Simulation summary

| Crystal | Symmetry | System | Method | Remark | Result | expt. |
|---|---|---|---|---|---|---|
| Ga4NP2As | Pmm2 | on the lattice of Al4NP2As | r²SCAN0 | - | computed bandgap 2.00 eV | - |
| Mo3NbSe8 | P-6m2, No. 187 | - | r²SCAN+D3(BJ) | - | mean density of states in a window of roughly ±0.4 eV centred on EF 0.221 states/eV per atom | - |
| ordered Sn0.5Si6.5Pb | P-42m, No. 111 | under biaxial strain of -2.4% in the (001) plane | DFT-PBEsol | - | volume per atom 22.1 Å3/atom | - |
| Hf2OsPdP2 | P-4m2 | - | DFT-PBEsol | - | volume per atom 17.5 Å3/atom | - |
| Cd4SnSe5 | I-4, No. 82 | in the Cd4ZnSe5 lattice | DFT (LDA) | - | harmonic mean of the directional hole effective masses 3.721 m_e | - |
| CuCrTe2 | R-3m, No. 166 | under an applied pressure of 6 GPa | DFT-r2SCAN | doubtful: it relaxed to a cell whose proportions differ from the given one's by over 8% | volume per atom 24.6 Å3/atom | - |
| SnSi5 | P-3m1 | - | GFN1-xTB (tight binding) | - | volume per atom 23.3 Å3/atom | - |
| Y5P4S | Immm | - | DFT-r2SCAN | - | computed bandgap 0.00 eV | - |
| PbSnSe2 | Amm2 | +1% uniaxial strain along [010] | r²SCAN+rVV10 | - | E_strain 0.490 meV/atom; axial stress under uniaxial loading (tensile positive) 0.598 GPa | - |
| C5FeTe5 | C2/c, No. 15 | - | r²SCAN+rVV10 | - | electron effective mass 2.02 m_e | - |
| MgPbSn2Te4 | Imma, No. 74 | Imma-ordered, unlike-pair fraction 46% | PET-OMAD-S (machine-learned potential) | - | E_f -0.42 eV/atom | - |
| Sc3Zr2N4 | R-3m, No. 166 | - | AM05 | doubtful: it includes the strain energy of another functional's geometry | E_f -1.98 eV/atom | - |
| BaNbS3 | Pm-3m, No. 221 | - | rMS-RPBEl | - | mean density of states in a window of roughly ±0.2 eV centred on EF 0.286 states/eV per atom | - |
| Na2MoF6 | P-31m | +0.75% biaxial strain in the (10-10) plane | DFT-PBEsol | - | mean density of states in a window of roughly ±0.2 eV centred on EF 0.880 states/eV per atom; near-EF spin polarization 100 %; maximum site-projected spin moment 1.688 Bohr magnetons | - |
| CsCl-type LaIn | - | - | DFT-r2SCAN | - | E_f -0.64 eV/atom | - |
| ZrMo2SiC4 | P3m1, No. 156 | - | MACE-MPA-0 (machine-learned potential) | - | E_f 0.15 eV/atom | - |
| AuAg2Sn4 | C2/m, No. 12 | (001) biaxial strain, ε∥ = +3%, ε⊥ = 0 | DFT-r2SCAN | - | mean nearest-neighbor separation 2.872 angstrom; minimum distance from Au to its nearest neighbors 2.866 angstrom; longest Au bond length in the first coordination shell 3.061 angstrom | - |
| Be6CdHgSe8 | F-43m | - | DFT-HSE06 | - | density ρ 5.228 g/cm3; mean nearest-neighbor separation 2.316 angstrom; unit-cell edge length a 10.83 angstrom; first-shell ⟨d⟩ at the Se site 2.320 angstrom | - |
| manganese aluminum boride MAB phase | - | under biaxial strain of -1.2% in the (100) plane | DFT-PBEsol | - | mean density of states in a window of roughly ±0.2 eV centred on EF 0.534 states/eV per atom; near-EF spin polarization 12.31 %; maximum site-projected spin moment 0.299 Bohr magnetons; E_strain 3.706 meV/atom; average in-plane normal stress (+ tensile, − compressive) -5.739 GPa | unstrained Mn2AlB2 (Cmmm): ordered moment = 0.71 μB (for Mn, 1.6 K, neutron powder diffraction) |
| IrMn3Ag2 | Pm, No. 6 | under biaxial strain of -1% in the (001) plane | DFT-HSE06 | - | computed bandgap 0.00 eV | - |
| Sc2S2Te | Immm, No. 71 | - | optB88-vdW | - | harmonic mean of the directional hole effective masses 0.279 m_e | - |
| TiAg | Pm-3m | on the lattice of TiCo | PET-OMat-S (machine-learned potential) | - | elastic tensor component C11 320.1 GPa; elastic tensor component C12 371.8 GPa; elastic tensor component C44 141.0 GPa | - |
| Mg6SnAl | P4/mmm, No. 123 | - | SevenNet-l3i5 (machine-learned potential) | - | elastic tensor component C44 5.63 GPa; Poisson's ratio νH in the Hill approximation 0.412; polycrystalline P-wave velocity 4.359 km/s; polycrystalline transverse sound velocity 1.683 km/s; θD^el 203.1 K | - |
| Gd2B3C2 | Cmmm | -0.75% uniaxial strain along [001] | DFT-HSE06 | - | computed bandgap 0.00 eV | - |
| Cs2LiAlH6 | Fm-3m | - | DSH | - | computed bandgap 4.11 eV | - |
| C18H4F4N4S4 | P-1, No. 2 | - | r²SCAN+D3(BJ) | - | computed smallest valence-to-conduction band gap at the same k-point 1.633 eV | - |
| Ni2PdAl | P4/mmm | on the lattice of PdPt2Al | DFT-r2SCAN | - | mean density of states in a window of roughly ±0.2 eV centred on EF 0.731 states/eV per atom; average electron speed at the Fermi level 2.771 10⁵ m/s; near-EF spin polarization -65.94 %; maximum site-projected spin moment 0.520 Bohr magnetons | - |
| ordered Hg0.4Cd0.6Se | R3m, No. 160 | - | DFT-PBEsol | - | volume per atom 28.6 Å3/atom | - |
| NbV2CrN4 | Cmmm, No. 65 | - | DFT-PBEsol | - | E_f -0.96 eV/atom | - |
| In4Bi | P-3m1, No. 164 | - | DFT (LDA) | - | lowest zone-center optical phonon frequency (negative if imaginary) 19.81 cm⁻¹ | - |
| Mg2Au2Ga | Immm, No. 71 | - | PET-OMat-S (machine-learned potential) | - | bulk modulus K 78 GPa | - |
| Rb2SCl4Br2 | I4/mmm | - | DFT-HSE06 | - | density ρ 3.097 g/cm3; mean nearest-neighbor separation 2.638 angstrom; unit-cell edge length a 7.302 angstrom; lattice parameter c 10.15 angstrom; avg. NN distance at the Rb site (12 neighbors) 3.637 angstrom | - |